DFT results

Compound, Symmetry, Functional, Result, observed
α-KNO₃, -, r2SCAN+rVV10, volume 14.9 Å³/atom, "volume 15.96 Å³/atom (298 K, diffraction)"
PbCu₂FeSe₄, "I4̄2m, tetragonal", r2SCAN meta-GGA, bulk modulus 58 GPa, -
Hf₂GeSi₃, "C222₁, orthorhombic", r2SCAN meta-GGA, depth of absorption at 30.4 nm by TDDFT 13.0 nm; depth of absorption at 58.4 nm by TDDFT 61.0 nm; reflectance at 30.4 nm by TDDFT 0.92 %; reflectance at 58.4 nm by TDDFT 11.1 %, -
Sr₅Ti₂N₆, "C2/c, monoclinic", HSE06+D3, formation energy -1.23 eV/atom, -